Calculated properties

Sn2S3Se (C2/m), sheet, 1 layer; PET-MAD-S 1.6+D3(BJ) (machine-learned potential); cleavage energy Ecl: 0.30 J m-2
HfSnS2Se2 (Cm); PBEsol; bulk modulus B0: 37 GPa
Ga4AlAs4Sb (Imm2), (100) surface, 4.1 Å film; PBE; γ_surf: 0.44 J m-2
δ′-niobium mononitride(10-10) surface, 5.2 Å film; PBEsol; workfunction: 3.59 eV [observed: NbN (phase not stated): work function = 3.92 eV]
cubic boron arsenide; PBEsol+D3(BJ); calculated Eg (direct): 3.226 eV [observed: smallest direct gap = 4.12 eV (zinc blende, 300 K, spectroscopic ellipsometry)]
sodium chromium disulfide(11-20) surface (P-3m1), 5.3 Å film; LDA; largest single-site spin moment (m_max): 2.728 Bohr magnetons
TlGaSSe, cadmium incorporated on the thallium sublattice in a sheet, 11.1% Cd; PBE+D3(BJ) (remark: doubtful); workfunction: 5.33 eV
TiWMoReS8 (Pmm2); PBE+D3(BJ); average distance from Ti to its 6 nearest neighbors: 2.400 angstrom